r²SCAN+rVV10 predicts that rhombohedral MgSb$_{2}$Te$_{4}$ in R$\bar{3}$m, No. 166 has a lattice thermal conductivity along the a axis at 300 K from the Boltzmann transport equation with r2SCAN of 1.91 W m⁻¹ K⁻¹, a r2SCAN lattice thermal conductivity κ$_{L}$ in the b direction at 300 K from the phonon Boltzmann equation of 1.91 W m⁻¹ K⁻¹, a c-axis lattice thermal conductivity at 300 K from the Boltzmann transport equation with r2SCAN of 0.64 W m⁻¹ K⁻¹, a phonon mean free path at which the normalized cumulative κ$_{L}$ reaches 0.5 (BTE with r2SCAN, T = 300 K) of 12.4 nm, a κ$_{L}$ (avg., isotopically pure, 300 K, r2SCAN-BTE) of 1.49 W m⁻¹ K⁻¹ and a τ$_{4ph}$⁻¹/τ$_{tot}$⁻¹ for heat-carrying modes (r2SCAN-BTE, T = 300 K) of 9.4 %.
r2SCAN gives 4H-SiC a lattice thermal conductivity along the a axis at 300 K from the Boltzmann transport equation with r2SCAN of 429.60 W m⁻¹ K⁻¹, a r2SCAN lattice thermal conductivity κ$_{L}$ in the b direction at 300 K from the phonon Boltzmann equation of 429.60 W m⁻¹ K⁻¹, a c-axis lattice thermal conductivity at 300 K from the Boltzmann transport equation with r2SCAN of 341.73 W m⁻¹ K⁻¹, a phonon mean free path at which the normalized cumulative κ$_{L}$ reaches 0.5 (BTE with r2SCAN, T = 300 K) of 726.6 nm, a κ$_{L}$ (avg., isotopically pure, 300 K, r2SCAN-BTE) of 451.45 W m⁻¹ K⁻¹ and a τ$_{4ph}$⁻¹/τ$_{tot}$⁻¹ for heat-carrying modes (r2SCAN-BTE, T = 300 K) of 1.1 %. In the lab, it shows a thermal conductivity of 4.8 W/(cm K) (4H, single crystal, 5e+15 carriers per cm³, in the basal plane, 298 K, n-type, steady-state temperature difference) and a thermal conductivity of 345 W/(m K) (4H, single crystal, along c, 300 K, semi-insulating).
r2SCAN gives Zr3GeO8 in I-42m a lattice thermal conductivity along the a axis at 300 K from the Boltzmann transport equation with r2SCAN of 4.92 W m⁻¹ K⁻¹, a r2SCAN lattice thermal conductivity κ$_{L}$ in the b direction at 300 K from the phonon Boltzmann equation of 4.92 W m⁻¹ K⁻¹, a c-axis lattice thermal conductivity at 300 K from the Boltzmann transport equation with r2SCAN of 3.88 W m⁻¹ K⁻¹, a phonon mean free path at which the normalized cumulative κ$_{L}$ reaches 0.5 (BTE with r2SCAN, T = 300 K) of 10.0 nm, a κ$_{L}$ (avg., isotopically pure, 300 K, r2SCAN-BTE) of 4.60 W m⁻¹ K⁻¹ and a τ$_{4ph}$⁻¹/τ$_{tot}$⁻¹ for heat-carrying modes (r2SCAN-BTE, T = 300 K) of 8.0 %.
r2SCAN gives GeSiO4 in I-4 a lattice thermal conductivity along the a axis at 300 K from the Boltzmann transport equation with r2SCAN of 13.50 W m⁻¹ K⁻¹, a r2SCAN lattice thermal conductivity κ$_{L}$ in the b direction at 300 K from the phonon Boltzmann equation of 13.50 W m⁻¹ K⁻¹, a c-axis lattice thermal conductivity at 300 K from the Boltzmann transport equation with r2SCAN of 8.98 W m⁻¹ K⁻¹, a phonon mean free path at which the normalized cumulative κ$_{L}$ reaches 0.5 (BTE with r2SCAN, T = 300 K) of 20.8 nm, a κ$_{L}$ (avg., isotopically pure, 300 K, r2SCAN-BTE) of 12.10 W m⁻¹ K⁻¹ and a τ$_{4ph}$⁻¹/τ$_{tot}$⁻¹ for heat-carrying modes (r2SCAN-BTE, T = 300 K) of 39.0 %.
r2SCAN predicts that orthorhombic Cd$_{3}$Ti$_{2}$O$_{7}$ in Cmc2$_{1}$, No. 36 has a lattice thermal conductivity along the a axis at 300 K from the Boltzmann transport equation with r2SCAN of 2.49 W m⁻¹ K⁻¹, a r2SCAN lattice thermal conductivity κ$_{L}$ in the b direction at 300 K from the phonon Boltzmann equation of 2.63 W m⁻¹ K⁻¹, a c-axis lattice thermal conductivity at 300 K from the Boltzmann transport equation with r2SCAN of 2.57 W m⁻¹ K⁻¹, a phonon mean free path at which the normalized cumulative κ$_{L}$ reaches 0.5 (BTE with r2SCAN, T = 300 K) of 28.8 nm, a κ$_{L}$ (avg., isotopically pure, 300 K, r2SCAN-BTE) of 2.57 W m⁻¹ K⁻¹ and a τ$_{4ph}$⁻¹/τ$_{tot}$⁻¹ for heat-carrying modes (r2SCAN-BTE, T = 300 K) of 11.7 %.
r²SCAN+rVV10 gives triclinic Al$_{2}$Ge$_{4}$O$_{10}$(O$_{2}$) in P$\bar{1}$, No. 2 a lattice thermal conductivity along the a axis at 300 K from the Boltzmann transport equation with r2SCAN of 17.72 W m⁻¹ K⁻¹, a r2SCAN lattice thermal conductivity κ$_{L}$ in the b direction at 300 K from the phonon Boltzmann equation of 18.25 W m⁻¹ K⁻¹, a c-axis lattice thermal conductivity at 300 K from the Boltzmann transport equation with r2SCAN of 4.24 W m⁻¹ K⁻¹, a phonon mean free path at which the normalized cumulative κ$_{L}$ reaches 0.5 (BTE with r2SCAN, T = 300 K) of 50.5 nm, a κ$_{L}$ (avg., isotopically pure, 300 K, r2SCAN-BTE) of 14.56 W m⁻¹ K⁻¹ and a τ$_{4ph}$⁻¹/τ$_{tot}$⁻¹ for heat-carrying modes (r2SCAN-BTE, T = 300 K) of 8.6 %.
r2SCAN predicts that trigonal PbGeTeO$_{6}$ in P312, No. 149 has a lattice thermal conductivity along the a axis at 300 K from the Boltzmann transport equation with r2SCAN of 6.80 W m⁻¹ K⁻¹, a r2SCAN lattice thermal conductivity κ$_{L}$ in the b direction at 300 K from the phonon Boltzmann equation of 6.80 W m⁻¹ K⁻¹, a c-axis lattice thermal conductivity at 300 K from the Boltzmann transport equation with r2SCAN of 2.40 W m⁻¹ K⁻¹, a phonon mean free path at which the normalized cumulative κ$_{L}$ reaches 0.5 (BTE with r2SCAN, T = 300 K) of 11.2 nm, a κ$_{L}$ (avg., isotopically pure, 300 K, r2SCAN-BTE) of 5.42 W m⁻¹ K⁻¹ and a τ$_{4ph}$⁻¹/τ$_{tot}$⁻¹ for heat-carrying modes (r2SCAN-BTE, T = 300 K) of 11.2 %.
r2SCAN predicts that ZrO2 in P21/m has a lattice thermal conductivity along the a axis at 300 K from the Boltzmann transport equation with r2SCAN of 13.16 W m⁻¹ K⁻¹, a r2SCAN lattice thermal conductivity κ$_{L}$ in the b direction at 300 K from the phonon Boltzmann equation of 14.88 W m⁻¹ K⁻¹, a c-axis lattice thermal conductivity at 300 K from the Boltzmann transport equation with r2SCAN of 13.40 W m⁻¹ K⁻¹, a phonon mean free path at which the normalized cumulative κ$_{L}$ reaches 0.5 (BTE with r2SCAN, T = 300 K) of 37.5 nm, a κ$_{L}$ (avg., isotopically pure, 300 K, r2SCAN-BTE) of 13.71 W m⁻¹ K⁻¹ and a τ$_{4ph}$⁻¹/τ$_{tot}$⁻¹ for heat-carrying modes (r2SCAN-BTE, T = 300 K) of 4.0 %. Experimentally, ZrO2 (phase not stated) has a thermal conductivity of 2.1 W/(m K) (ceramic, 298 K) and a thermal conductivity of 0.0195 W/(cm K), or 1.95 W/(m K) (ceramic, 298 K).
r2SCAN predicts that wurtzite ZnO has a lattice thermal conductivity along the a axis at 300 K from the Boltzmann transport equation with r2SCAN of 46.57 W m⁻¹ K⁻¹, a r2SCAN lattice thermal conductivity κ$_{L}$ in the b direction at 300 K from the phonon Boltzmann equation of 46.57 W m⁻¹ K⁻¹, a c-axis lattice thermal conductivity at 300 K from the Boltzmann transport equation with r2SCAN of 53.28 W m⁻¹ K⁻¹, a phonon mean free path at which the normalized cumulative κ$_{L}$ reaches 0.5 (BTE with r2SCAN, T = 300 K) of 120.3 nm, a κ$_{L}$ (avg., isotopically pure, 300 K, r2SCAN-BTE) of 54.10 W m⁻¹ K⁻¹ and a τ$_{4ph}$⁻¹/τ$_{tot}$⁻¹ for heat-carrying modes (r2SCAN-BTE, T = 300 K) of 14.2 %. In experiments on it, the thermal conductivity is 60 W/(m K) (wurtzite, in the basal plane) and the thermal conductivity is 55 W/(m K) (along c, 295 K, time-domain thermoreflectance).
r²SCAN+rVV10 predicts that monoclinic RbAgHfTe$_{3}$ in P2$_{1}$/m, No. 11 has a lattice thermal conductivity along the a axis at 300 K from the Boltzmann transport equation with r2SCAN of 0.60 W m⁻¹ K⁻¹, a r2SCAN lattice thermal conductivity κ$_{L}$ in the b direction at 300 K from the phonon Boltzmann equation of 1.63 W m⁻¹ K⁻¹, a c-axis lattice thermal conductivity at 300 K from the Boltzmann transport equation with r2SCAN of 0.75 W m⁻¹ K⁻¹, a phonon mean free path at which the normalized cumulative κ$_{L}$ reaches 0.5 (BTE with r2SCAN, T = 300 K) of 23.2 nm, a κ$_{L}$ (avg., isotopically pure, 300 K, r2SCAN-BTE) of 1.06 W m⁻¹ K⁻¹ and a τ$_{4ph}$⁻¹/τ$_{tot}$⁻¹ for heat-carrying modes (r2SCAN-BTE, T = 300 K) of 9.5 %.
r2SCAN gives tetragonal ordered CuGa$_{0.5}$Al$_{0.5}$S$_{2}$ in I$\bar{4}$, No. 82 a lattice thermal conductivity along the a axis at 300 K from the Boltzmann transport equation with r2SCAN of 8.35 W m⁻¹ K⁻¹, a r2SCAN lattice thermal conductivity κ$_{L}$ in the b direction at 300 K from the phonon Boltzmann equation of 8.35 W m⁻¹ K⁻¹, a c-axis lattice thermal conductivity at 300 K from the Boltzmann transport equation with r2SCAN of 7.97 W m⁻¹ K⁻¹, a phonon mean free path at which the normalized cumulative κ$_{L}$ reaches 0.5 (BTE with r2SCAN, T = 300 K) of 296.0 nm, a κ$_{L}$ (avg., isotopically pure, 300 K, r2SCAN-BTE) of 8.25 W m⁻¹ K⁻¹ and a τ$_{4ph}$⁻¹/τ$_{tot}$⁻¹ for heat-carrying modes (r2SCAN-BTE, T = 300 K) of 12.2 %.
r²SCAN+rVV10 gives HgCd2Se2S in Cmc21 a lattice thermal conductivity along the a axis at 300 K from the Boltzmann transport equation with r2SCAN of 0.95 W m⁻¹ K⁻¹, a r2SCAN lattice thermal conductivity κ$_{L}$ in the b direction at 300 K from the phonon Boltzmann equation of 0.80 W m⁻¹ K⁻¹, a c-axis lattice thermal conductivity at 300 K from the Boltzmann transport equation with r2SCAN of 1.08 W m⁻¹ K⁻¹, a phonon mean free path at which the normalized cumulative κ$_{L}$ reaches 0.5 (BTE with r2SCAN, T = 300 K) of 12.8 nm, a κ$_{L}$ (avg., isotopically pure, 300 K, r2SCAN-BTE) of 0.95 W m⁻¹ K⁻¹ and a τ$_{4ph}$⁻¹/τ$_{tot}$⁻¹ for heat-carrying modes (r2SCAN-BTE, T = 300 K) of 38.6 %.